Simulation summary

rev-vdW-DF2 gives GaSF (Amm2) a cell volume per atom of 19.1 Å³/atom.
r²SCAN gives monoclinic Ta2MoWN2 (P21/m) a unit cell dimension a of 6.167 angstrom, a unit-cell edge length b of 3.083 angstrom, a unit-cell parameter c of 7.848 angstrom, a calculated density of 14.90 g cm⁻³, an average nearest-neighbor distance of 2.197 angstrom and a conventional unit cell angle β of 90.00 deg.
TASK predicts that tetragonal CsKNa2Mg4P4 (I4mm) has an electron effective mass of 0.51 m₀.
MACE-MPA-0 (machine-learned potential) gives LaFe (Cmcm) a G_H of 15.52 GPa, a Young's modulus (Voigt–Reuss–Hill average) of 40.24 GPa, a Poisson's ratio (Voigt–Reuss–Hill average) of 0.296, a v_L (polycrystal) of 2.825 km/s, a transverse elastic wave velocity in the polycrystal of 1.519 km/s and a Debye temperature from elastic constants of 174.9 K.
GGA-PBEsol gives monoclinic Ca2CuF8 (C2/m) a cell volume per atom of 12.9 Å³/atom.
LDA gives Sc2Ni6B (Fm-3m) (remark: doubtful: the average over energy may be far from the value at the Fermi level itself, and can even change the other way) a D(E) averaged from about 0.2 eV below to about 0.2 eV above E_F of 0.692 states/eV per atom.
SevenNet-0 (machine-learned potential) predicts that orthorhombic Cu2Fe5Pd (Imm2) has a minimum optical phonon frequency ω_min at the Γ point (imaginary modes negative) of 33.73 1/cm.
GGA-PBEsol gives cubic TiPd7 (Fm-3m) (under 3 GPa pressure) a D(E) averaged from about 0.2 eV below to about 0.2 eV above E_F of 1.079 states/eV per atom, a G_H of 78.17 GPa, a Young's modulus (Voigt–Reuss–Hill average) of 209.8 GPa, an elastic tensor component C11 of 279.8 GPa, an elastic tensor component C12 of 192.2 GPa and an elastic tensor component C44 of 115.2 GPa.
HSEsol gives half-Heusler TiNiGe (F-43m) an elastic tensor component C44 of 111.9 GPa, a Poisson's ratio (Voigt–Reuss–Hill average) of 0.261, a v_L (polycrystal) of 6.663 km/s, a transverse elastic wave velocity in the polycrystal of 3.790 km/s and a Debye temperature from elastic constants of 516.9 K.
GGA-PBEsol gives monoclinic Cu2HgSc2S5 (Cm) a cell volume per atom of 21.3 Å³/atom.
r2SCAN+rVV10 predicts that alpha-Bi2Se3 has a computed electronic band gap of 0.68 eV. Measurements on it find a band gap of 0.27 eV (tetradymite, 298 K).
r2SCAN+D4 gives monoclinic C18H16O4S2 (P21/c) a directional harmonic mean hole mass ⟨1/m_h*⟩⁻¹ of 4.356 m₀.
r²SCAN gives rhombohedral Ca3SiN3 (R-3) (constrained to the Sr3SiN3 lattice) a directional harmonic mean hole mass ⟨1/m_h*⟩⁻¹ of 0.773 m₀.
r²SCAN predicts that Nb4W (I4/m) has a calculated density of 10.54 g cm⁻³, an average nearest-neighbor distance of 2.801 angstrom, a unit cell dimension a of 7.336 angstrom, a unit-cell parameter c of 3.253 angstrom and an average nearest-neighbor distance at the 8-coordinate W site of 2.801 angstrom.
GGA-PBEsol gives cubic Co (Pm-3n) a D(E) averaged from about 0.2 eV below to about 0.2 eV above E_F of 1.180 states/eV per atom, a spin polarization P close to the Fermi level of -76.21 % and a maximum spin magnetic moment on a single atom of 1.745 Bohr magnetons. As measured, Co (phase not stated) has an ordered moment of 1.71 μB (for Co, net of 3d and 4s parts, neutron diffraction).
PET-OMat-S (machine-learned potential) predicts that monoclinic Ca3Ga4Sn2 (C2/m) has a G_H of 23.30 GPa, a Young's modulus (Voigt–Reuss–Hill average) of 58.74 GPa, a Poisson's ratio (Voigt–Reuss–Hill average) of 0.261, a v_L (polycrystal) of 3.919 km/s, a transverse elastic wave velocity in the polycrystal of 2.230 km/s and a Debye temperature from elastic constants of 252.2 K.
EAM (force field) predicts that B2 WMo (Pm-3m) (under biaxial strain of -1% in the (001) plane) has a minimum optical phonon frequency ω_min at the Γ point (imaginary modes negative) of 199.1 1/cm.
revTPSS predicts that cubic AgCu7 (Fm-3m) (remark: doubtful: it includes the strain energy of another functional's geometry) has a formation enthalpy of 0.06 eV/atom.
PET-MAD-S 1.6 (machine-learned potential) predicts that monoclinic Ga2AlPSe3 (Cm) has a bulk modulus B_0 of 46 GPa.
SevenNet-l3i5 (machine-learned potential) predicts that Zr3Fe2Ni (I4/mmm) has a G_H of 27.95 GPa, a Young's modulus (Voigt–Reuss–Hill average) of 78.99 GPa, an elastic tensor component C11 of 194.1 GPa, an elastic tensor component C12 of 143.6 GPa, an elastic tensor component C13 of 117.1 GPa and an elastic tensor component C33 of 220.4 GPa.
r²SCAN predicts that rhombohedral HgSn4Se5 (R-3m) has a formation enthalpy of -0.35 eV/atom.
r²SCAN predicts that orthorhombic Ca2AuC (Cmcm) has a formation enthalpy of -0.02 eV/atom.
mTASK gives hexagonal NiRu7 (P-6m2) a D(E) averaged from about 0.2 eV below to about 0.2 eV above E_F of 1.036 states/eV per atom.
PBEsol+SOC predicts that β-USi2 (P6/mmm) (+3% biaxial strain in the (10-10) plane, other dimensions held) has a net magnetic moment μ of 0.40 Bohr magnetons per atom.
HSE predicts that tetragonal UNCl (P4/nmm) (+2% [001] uniaxial strain) (remark: doubtful) has a computed electronic band gap of 0.62 eV.
rev-vdW-DF2 predicts that ZrRu3N4 (Cmmm) has a D(E) averaged from about 0.2 eV below to about 0.2 eV above E_F of 0.951 states/eV per atom.
PET-OMat-S (machine-learned potential) gives tetragonal LuCoC2 (P4/nmm) a bulk modulus B_0 of 185 GPa.
PBEsol+DMFT gives orthorhombic CrCu5 (Cmmm) (constrained to the CrNi5 lattice) a computed electronic band gap of 0.00 eV.
HSE06+D3 predicts that Kr (P63/mmc) has a unit cell dimension a of 4.275 angstrom, a unit-cell parameter c of 6.982 angstrom, a calculated density of 2.518 g cm⁻³, an average nearest-neighbor distance of 4.275 angstrom, a smallest first-neighbour distance of krypton of 4.275 angstrom and a first-shell Kr bond distance (max.) of 4.276 angstrom. When Kr (P63/mmc) is measured, a = 4 Å (film, 26 K). When Kr (solid, Fm-3m) is measured, the density is 2.79 g/cm³.
r²SCAN gives trigonal Pb5SnSe6 (P-3m1) (under biaxial strain of +2% in the (11-20) plane) a cell volume per atom of 29.9 Å³/atom.
PET-OMat-S (machine-learned potential) predicts that MgAu2Al (Fm-3m) has a formation enthalpy of -0.50 eV/atom.
r2SCAN+rVV10 predicts that orthorhombic LaCoRhPt3 (Imma) (remark: not the ground state) has a formation enthalpy of -0.60 eV/atom.